Computed values

Formula, Symmetry, System, Method, Calculated band gap [eV], experiment
InGaN2, P63mc, at 4 GPa, HSE06@PBE, 1.39, "In0.5Ga0.5N (alloy, wurtzite, P63mc): band gap = 1.75 eV (film, 295 K, optical absorption)"
B3 zinc(II) oxide, -, -, GW (G0W0@PBE), 2.07, band gap = 3.27 eV (zinc blende)
ordered Ga0.2Sc0.8N, No. 87, -, HSE03, 1.42, -
Ag2Au2TeSe, No. 38, -, DFT (PBE), 0.00, -
Zr2TaCo2Si3, No. 36, (001)-plane biaxial strain: -1.6%, DFT (r2SCAN), 0.00, -
WIr3O8, No. 12, (100)-plane biaxial strain: -0.75%, DFT (PBEsol), 0.00, -
CdZn4S4Te, R3m, -2% biaxial strain in the (0001) plane, DFT (PBE), 0.00, -
ordered In0.5Al1.5O3, No. 8, -, HSE06@PBE, 4.25, -
IrCu2, No. 139, (110)-plane biaxial strain: -1%, DFT-LDA, 0.00, -
CsKSe, No. 216, -, HSE06@PBE, 2.73, -
scandium aluminate (ScAlO3), No. 161, -, DFT (PBEsol), 4.63, -
LaBiIn2O6, No. 164, "(0001) in-plane biaxial strain of -2.4%, no out-of-plane cell relaxation", PBEsol0, 3.09, -
LaScAlBiO6, No. 6, -, optB86b-vdW, 1.97, -
ordered MoS1.5Se0.5, No. 156, -, HSEsol, 0.00, "MoS1.5Se0.5 (alloy, P63/mmc): optical gap = 1.79 eV (1 layer, photoluminescence)"
Li2NbBiO6, R-3, -1.5% uniaxial strain along [0001], DFT (PBE), 1.54, -
BaCaYBiO6, No. 216, -, HSE06@PBE, 3.74, -
TiWIrCu, No. 99, -, RPBE, 0.00, -
BaSrHfZrO6, Pmmm, -, HSE06@PBE, 5.26, -
NiTi2S2Se2, No. 12, -, hybrid DFT (HSE06), 0.00, -
MgAgP, No. 62, -, WC, 0.00, -
SnGeO4, Cmmm, -1.5% uniaxial strain along [001], HSEsol, 2.86, -
indigane (InH3), No. 164, pressure: 12 GPa, DFT (PBEsol), 0.00, -
In4AlPSb4, P4mm, at 8 GPa, DFT (PBEsol), 0.00, -
InGaSSe, -, "sheet, +1% biaxial strain in its plane", PBE0@PBE, 2.95, -
CaAl2HfO6, No. 44, -, HSE06@PBE, 6.04, -
ordered Ta0.2Nb0.8N, No. 187, (11-20)-plane biaxial strain: -2.4%, DFT (PBEsol), 0.00, -
antiperovskite La3AlC, -, +1.2% [110]/[001] shear strain, DFT (PBE), 0.00, -
Mg2ZnO3, I4/mmm, -, PBE0@PBE, 5.05, -
ZrSnO4, No. 115, -, HSE06@PBE, 3.12, -
K2NiF4-type calcium orthogermanate, No. 139, -, HSE03, 4.78, -
Cu2InAlO4, No. 164, -1% uniaxial strain parallel to [0001], hybrid DFT (HSE06), 2.03, -
Al2PAs, P-4m2, -, hybrid DFT (HSE06), 2.27, -